Calculated properties

SnBr2 [Pnma] / r²SCAN+rVV10 / maximum phonon frequency ω_max at the Gamma point (no NAC) 181 cm^-1 / frequency ω of the phonon with the highest Raman intensity 146 cm^-1 / dS/dΩ of the strongest Raman line with ω > 50 cm⁻¹ 1762.0 10⁻⁹ per cm and steradian / combined scattering efficiency of all Raman peaks above 50 cm⁻¹ (longitudinal optical phonons omitted) 4567.6 10⁻⁹ per cm and steradian / area fraction of the most intense Raman band among all bands above 50 cm⁻¹ (excluding longitudinal modes) 39 %
barium gold hydride BaAuH [P4/nmm, no. 129] / r²SCAN+rVV10 / maximum phonon frequency ω_max at the Gamma point (no NAC) 843 cm^-1 / ν (strongest IR line) 843 cm^-1 / IR intensity ratio I_max/ΣI 57 % / maximum IR mode intensity 3064 km/mol per formula unit / total integrated infrared absorption intensity per unit volume 75.42 km/mol per Å³
KBC4N4 [I4_1/a, no. 88] / r²SCAN / maximum phonon frequency ω_max at the Gamma point (no NAC) 2301 cm^-1 / frequency of the most intense Raman mode in the 120–400 cm⁻¹ range 121 cm^-1 / differential Raman cross-section per unit volume of the most intense peak between 120 and 400 cm⁻¹ 52.5 10⁻⁹ per cm and steradian / Raman efficiency summed over all non-longitudinal modes between 120 and 400 cm⁻¹ 134.5 10⁻⁹ per cm and steradian / peak area of the strongest Raman mode in the 120–400 cm⁻¹ region normalized to the area of the entire spectrum 13 %
K3Li2Th3P4 [P-3m1] / r²SCAN+rVV10 / maximum phonon frequency ω_max at the Gamma point (no NAC) 440 cm^-1 / minimum optical vibrational frequency 16 cm^-1 / frequency of K vibrating in phase with its periodic images 66 cm^-1
double perovskite WMgBa2O6 [Fm-3m, no. 225] / r²SCAN / maximum phonon frequency ω_max at the Gamma point (no NAC) 811 cm^-1 / frequency of the most intense Raman mode in the 120–400 cm⁻¹ range 122 cm^-1 / differential Raman cross-section per unit volume of the most intense peak between 120 and 400 cm⁻¹ 128.8 10⁻⁹ per cm and steradian / Raman efficiency summed over all non-longitudinal modes between 120 and 400 cm⁻¹ 128.8 10⁻⁹ per cm and steradian / peak area of the strongest Raman mode in the 120–400 cm⁻¹ region normalized to the area of the entire spectrum 23 % [measured: highest zone-centre phonon = 817 cm⁻¹ (ordered perovskite, nu1 mode of WO6 octahedron, Raman)]
TiMoB4 [P6/mmm] / r²SCAN / maximum phonon frequency ω_max at the Gamma point (no NAC) 853 cm^-1 / minimum optical vibrational frequency 179 cm^-1 / RMS phonon frequency 522 cm^-1
calcium magnesium tungsten oxide Ca2MgWO6 [R-3, no. 148] / r²SCAN / maximum phonon frequency ω_max at the Gamma point (no NAC) 854 cm^-1 [measured: Ca2MgWO6 (P21/c): highest zone-centre phonon = 836 cm⁻¹ (powder, Raman)]
SnTl2Cl4F2 [C2/m, no. 12] / r²SCAN+rVV10 / maximum phonon frequency ω_max at the Gamma point (no NAC) 530 cm^-1 / frequency of the most intense Raman mode in the 120–400 cm⁻¹ range 293 cm^-1 / differential Raman cross-section per unit volume of the most intense peak between 120 and 400 cm⁻¹ 166.7 10⁻⁹ per cm and steradian / Raman efficiency summed over all non-longitudinal modes between 120 and 400 cm⁻¹ 328.3 10⁻⁹ per cm and steradian / integrated intensity of the strongest Raman peak between 120 and 400 cm⁻¹ relative to the total above 50 cm⁻¹ (LO modes excluded) 33 %
CsRb2AlF6 [F-43m] / r²SCAN / maximum phonon frequency ω_max at the Gamma point (no NAC) 570 cm^-1 / ν (strongest IR line) 570 cm^-1 / IR intensity ratio I_max/ΣI 69 % / maximum IR mode intensity 1521 km/mol per formula unit / total integrated infrared absorption intensity per unit volume 12.27 km/mol per Å³
Y3MgH8 [Pm-3m] / r²SCAN / maximum phonon frequency ω_max at the Gamma point (no NAC) 1192 cm^-1 / minimum optical vibrational frequency 161 cm^-1 / frequency of H vibrating in phase with its periodic images 1004 cm^-1
Li-Ba-Zn compound Li7BaZn [P4/mmm, no. 123] / r²SCAN / maximum phonon frequency ω_max at the Gamma point (no NAC) 373 cm^-1 / minimum optical vibrational frequency 33 cm^-1 / frequency of Ba vibrating in phase with its periodic images 56 cm^-1
ScGeS3 [R-3, no. 148] / DFT-LDA / maximum phonon frequency ω_max at the Gamma point (no NAC) 375 cm^-1
CsRbSeO4 [Cmcm] / r²SCAN / maximum phonon frequency ω_max at the Gamma point (no NAC) 885 cm^-1 / ν (strongest IR line) 861 cm^-1 / IR intensity ratio I_max/ΣI 23 % / maximum IR mode intensity 483 km/mol per formula unit / total integrated infrared absorption intensity per unit volume 13.64 km/mol per Å³
lithium calcium carbide LiCa3C4 [Immm, no. 71] / r²SCAN / maximum phonon frequency ω_max at the Gamma point (no NAC) 1593 cm^-1 / minimum optical vibrational frequency -51 cm^-1
Sr-Au-Ga compound SrAu2Ga5 [P4mm, no. 99] / r²SCAN / maximum phonon frequency ω_max at the Gamma point (no NAC) 206 cm^-1 / minimum optical vibrational frequency 50 cm^-1 / frequency of Sr vibrating in phase with its periodic images 103 cm^-1
lithium rhenium oxide LiReO4 [P2/c, no. 13] / r²SCAN+rVV10 / maximum phonon frequency ω_max at the Gamma point (no NAC) 986 cm^-1 / frequency of the most intense Raman mode in the 700–1400 cm⁻¹ range 986 cm^-1 / differential Raman cross-section per unit volume of the most intense peak between 700 and 1400 cm⁻¹ 754.0 10⁻⁹ per cm and steradian / Raman efficiency summed over all non-longitudinal modes between 700 and 1400 cm⁻¹ 1335.6 10⁻⁹ per cm and steradian / peak area of the strongest Raman mode in the 700–1400 cm⁻¹ region normalized to the area of the entire spectrum 24 %
KCO3 [P2_1/c, no. 14] / r²SCAN / maximum phonon frequency ω_max at the Gamma point (no NAC) 1792 cm^-1 / frequency of the most intense Raman mode in the 700–1400 cm⁻¹ range 838 cm^-1 / differential Raman cross-section per unit volume of the most intense peak between 700 and 1400 cm⁻¹ 138.7 10⁻⁹ per cm and steradian / Raman efficiency summed over all non-longitudinal modes between 700 and 1400 cm⁻¹ 354.3 10⁻⁹ per cm and steradian / peak area of the strongest Raman mode in the 700–1400 cm⁻¹ region normalized to the area of the entire spectrum 23 %
SrMg5Sn3 [P4/mmm] / r²SCAN / maximum phonon frequency ω_max at the Gamma point (no NAC) 270 cm^-1 / minimum optical vibrational frequency 61 cm^-1 / frequency of Sr vibrating in phase with its periodic images 72 cm^-1
potassium thorium iodide K2ThI6 [P-31m, no. 162] / r²SCAN+rVV10 / maximum phonon frequency ω_max at the Gamma point (no NAC) 144 cm^-1 / frequency of the most intense Raman mode in the 120–400 cm⁻¹ range 127 cm^-1 / differential Raman cross-section per unit volume of the most intense peak between 120 and 400 cm⁻¹ 217.8 10⁻⁹ per cm and steradian / Raman efficiency summed over all non-longitudinal modes between 120 and 400 cm⁻¹ 231.4 10⁻⁹ per cm and steradian / peak area of the strongest Raman mode in the 120–400 cm⁻¹ region normalized to the area of the entire spectrum 29 %
K2PtCl6-type HfRb2Cl6 / r²SCAN+rVV10 / maximum phonon frequency ω_max at the Gamma point (no NAC) 341 cm^-1 / frequency of the most intense Raman mode in the 120–400 cm⁻¹ range 171 cm^-1 / differential Raman cross-section per unit volume of the most intense peak between 120 and 400 cm⁻¹ 229.1 10⁻⁹ per cm and steradian / Raman efficiency summed over all non-longitudinal modes between 120 and 400 cm⁻¹ 349.2 10⁻⁹ per cm and steradian / integrated intensity of the strongest Raman peak between 120 and 400 cm⁻¹ relative to the total above 50 cm⁻¹ (LO modes excluded) 62 %
strontium tin fluoride SrSnF4 [P4/nmm, no. 129] / r²SCAN / maximum phonon frequency ω_max at the Gamma point (no NAC) 474 cm^-1 / frequency of the most intense Raman mode in the 120–400 cm⁻¹ range 150 cm^-1 / differential Raman cross-section per unit volume of the most intense peak between 120 and 400 cm⁻¹ 47.2 10⁻⁹ per cm and steradian / Raman efficiency summed over all non-longitudinal modes between 120 and 400 cm⁻¹ 65.2 10⁻⁹ per cm and steradian / peak area of the strongest Raman mode in the 120–400 cm⁻¹ region normalized to the area of the entire spectrum 21 %
bismuth aluminum sulfide BiAl2S4 [P4/nnc, no. 126] / r²SCAN / maximum phonon frequency ω_max at the Gamma point (no NAC) 528 cm^-1 / frequency of the most intense Raman mode in the 120–400 cm⁻¹ range 200 cm^-1 / differential Raman cross-section per unit volume of the most intense peak between 120 and 400 cm⁻¹ 950.6 10⁻⁹ per cm and steradian / Raman efficiency summed over all non-longitudinal modes between 120 and 400 cm⁻¹ 1636.8 10⁻⁹ per cm and steradian / peak area of the strongest Raman mode in the 120–400 cm⁻¹ region normalized to the area of the entire spectrum 27 %
NaMnFeAs2 [I-4m2] / r²SCAN / maximum phonon frequency ω_max at the Gamma point (no NAC) 266 cm^-1 / minimum optical vibrational frequency 74 cm^-1 / frequency of Na vibrating in phase with its periodic images 78 cm^-1
GaBrF [P2_1/c, no. 14] / r²SCAN+rVV10 / maximum phonon frequency ω_max at the Gamma point (no NAC) 537 cm^-1 / frequency of the most intense Raman mode in the 120–400 cm⁻¹ range 130 cm^-1 / differential Raman cross-section per unit volume of the most intense peak between 120 and 400 cm⁻¹ 463.6 10⁻⁹ per cm and steradian / Raman efficiency summed over all non-longitudinal modes between 120 and 400 cm⁻¹ 890.5 10⁻⁹ per cm and steradian / peak area of the strongest Raman mode in the 120–400 cm⁻¹ region normalized to the area of the entire spectrum 33 %